Calculated properties

With MEAM (force field), we obtain for NiCu (Pmmn) a volume of 11 Å³/atom.
With GW (G₀W₀@PBE), we obtain for tausonite (SrTiO3) (-3.6% biaxial strain in the (110) plane) a theoretical smallest direct gap of 3.377 eV. In the lab, unstrained SrTiO3 (Pm-3m) shows a smallest direct gap of 3.74 eV (photoelectrolysis quantum efficiency).
Calculations on NbMnB2 (Amm2) with r2SCAN meta-GGA yield a density of states within about 0.2 eV of the Fermi level of 0.290 states/eV per atom, a mean Fermi velocity of 3.918 10⁵ m/s, a spin polarisation near the Fermi level of 20.27 % and a largest spin moment on one atom of 2.451 μB.
With PBE+U, we obtain for Sr2CoZn2F10 (C2/m) a magnetic moment of 0.0 μB/atom.
With r2SCAN meta-GGA, we obtain for CsCrP2Se7 (C2) a largest spin moment on one atom of 2.985 μB.
With MACE-MPA-0 (machine-learned potential), we obtain for RuFe (Cm) a formation energy of 0.1 eV/atom.
With PET-MAD-S 1.6 (machine-learned potential), we obtain for InLiO (P4/mmm) (at 7.5 GPa) a volume of 12 Å³/atom.
Calculations on Ti3Mo3Co7 (R3m) with MACE-MPA-0 (machine-learned potential) yield a volume of 13 Å³/atom.
Calculations on Sc2MgO4 (R3m) with rigid-ion Morse (force field) yield a bulk modulus of 162 GPa.
With GFN1-xTB (tight binding), we obtain for PbGeSi14 (P-42m) a shear modulus (Hill average) of 39.16 GPa, a Young's modulus (Hill average) of 100.4 GPa, an elastic constant C11 of 114.8 GPa, an elastic constant C12 of 56.95 GPa, an elastic constant C13 of 57.45 GPa and an elastic constant C33 of 116.1 GPa.
With DFT (PBEsol), we obtain for 413 MAX phase Ti4AlN3 (+1.5% uniaxial strain along [0001]) an energy relative to the unstrained cell of 2.408 meV/atom and a uniaxial stress, positive in tension of 5.089 GPa.
With DFT (PBEsol), we obtain for MoP (P-6m2) (at 5 GPa) a lowest optical phonon at the zone centre (negative if imaginary) of 422.7 cm⁻¹.
With r²SCAN+rVV10, we obtain for Ba2LaNbO6 (C2/m) a volume of 16 Å³/atom. In experiments on it, the volume is 16.10 Å³/atom (diffraction).
With optB88-vdW, we obtain for WMoSe2Te2 (P3m1) a formation energy of -0.3 eV/atom.
With GFN1-xTB (tight binding), we obtain for NbMo3S8 (P-6m2) (remark: doubtful: it relaxed to a cell whose proportions differ from the given one's by over 8%) a volume of 17 Å³/atom.
Calculations on Te4Se5 (P1) (+0.75% biaxial strain in the (100) plane) with PBE+D3(BJ) yield a theoretical band gap of 0.0 eV.
With DFT (PBEsol), we obtain for NaSbF6 (Fm-3m) (+1.6% uniaxial strain along [110]) a static dielectric constant of 4.
Calculations on cubic perovskite PbTiO3 (started as Pmmm) with DFT (PBE) yield a theoretical band gap of 1.5 eV.
Calculations on HfMoN2 (P-6m2) with rev-vdW-DF2 yield a volume of 11 Å³/atom.
Calculations on K2TaNbO6 (P4/mmm) (+1.2% shear strain between [100] and [001]) with HSE06@PBE yield a theoretical smallest direct gap of 3.848 eV.
With PBE+U, we obtain for La3Fe5SnO14 (P321) a largest spin moment on one atom of 4.230 μB.
With DFT (PBEsol), we obtain for an isolated sheet of GeBi2S2Te2 (remark: doubtful) an electron affinity of 4.8 eV.
Calculations on Ag2BrI (C2/m) (+3.6% shear strain between [010] and [100]) with GFN1-xTB (tight binding) (remark: doubtful) yield a hole mass (harmonic mean over directions) of 0.479 m_e.
With DFT (PBE), we obtain for ordered Sc0.5In0.5N (P4/mmm) (+3.6% uniaxial strain along [110]) (remark: doubtful) a lowest optical phonon at the zone centre (negative if imaginary) of -75.90 cm⁻¹.